Simulation summary

PBEsol predicts that Te$_2$Ta$_2$O$_9$ [Fdd2] has a volume of 13.8 Å³/atom. As measured, Te2Ta2O9 (P21/c) has a volume of 14.55 Å³/atom (diffraction).
revPBE gives Ga$_5$InP$_5$As [P3m1] (+1% axial strain in the [0001] direction) a volume of 23.1 Å³/atom.
MACE-MPA-0 (machine-learned potential) predicts that Li$_8$WO$_6$ (lithium tungsten oxide) [R-3] (under biaxial strain of +1.5% in the (0001) plane) has a volume of 9.3 Å³/atom.
PBE+D3(BJ) gives trigonal SbI$_3$ a volume of 40.3 Å³/atom. Measurements on it find a volume of 42.20 Å³/atom (diffraction).
PBE gives Hf$_4$NbN$_5$ (hafnium niobium nitride) [I4/mmm] (under biaxial strain of -1.2% in the (100) plane) a volume of 11.3 Å³/atom.
r²SCAN predicts that CaCl$_2$ (calcium chloride) [Fm-3m] has a volume of 25.0 Å³/atom. In the lab, CaCl2 (Pnnm) shows a volume of 28.09 Å³/atom (diffraction).
PBEsol gives Cu [P4132] a volume of 11.7 Å³/atom. Measurements on Cu (Fm-3m) find a volume of 11.81 Å³/atom (diffraction).
rev-vdW-DF2 predicts that TiReSe$_4$ (titanium rhenium selenide) [P-6m2] (under 1.5 GPa pressure) has a volume of 20.4 Å³/atom.
LDA predicts that SnGe$_2$SiO$_8$ [Cmmm] (-1.5% axial strain in the [100] direction) has a volume of 9.4 Å³/atom.
PBE predicts that Pb$_2$SSe [Pmm2] has a volume of 28.7 Å³/atom.
MACE-MPA-0 (machine-learned potential) predicts that InAlO$_3$ (indium aluminum oxide) [R3] (under biaxial strain of +1.5% in the (0001) plane) has a volume of 11.4 Å³/atom.
PBE predicts that B1 PbTe (-1.5% axial strain in the [111] direction) has a volume of 35.3 Å³/atom. Experimentally, unstrained PbTe (Fm-3m) has a volume of 33.90 Å³/atom (diffraction).
SevenNet-0 (machine-learned potential) gives ZrSiO4 [F-43m] a volume of 24.0 Å³/atom. When ZrSiO4 (I41/amd) is measured, the volume is 10.94 Å³/atom (diffraction).
PBEsol predicts that CoPt2RuSi4 [Pm] has a volume of 13.6 Å³/atom.
WC predicts that Ta$_2$Cu$_2$P$_3$Cl$_3$ [Amm2] has a volume of 17.2 Å³/atom.
SevenNet-0 (machine-learned potential) gives BaCrSb2 [I4/mmm] (-2.25% uniaxial strain along [001]) a volume of 29.7 Å³/atom.
rev-vdW-DF2 gives WTeO6 [Pmmn] a volume of 12.2 Å³/atom.
PBE gives Cu4S3Se [P3m1] a volume of 18.6 Å³/atom.
PBE gives PtBiTe [P213] (-0.5% biaxial strain in the (001) plane) a volume of 25.7 Å³/atom.
PBE gives K4VBi2 [Cmcm] a volume of 42.8 Å³/atom.
PET-OMat-S (machine-learned potential) predicts that Ti3Nb2N5 [R-3m] (at 6 GPa) has a volume of 10.0 Å³/atom.
PBEsol gives CdZnO$_2$ (cadmium zinc oxide) [R3m] a volume of 13.7 Å³/atom.
MACE-MPA-0 (machine-learned potential) gives Ba$_2$ZrNbO$_6$ (barium zirconium niobium oxide) [P4/mmm] (-1% axial strain in the [100] direction) a volume of 14.8 Å³/atom.
vdW-DF2 gives TaAg intermetallic [Cmmm] a volume of 19.2 Å³/atom.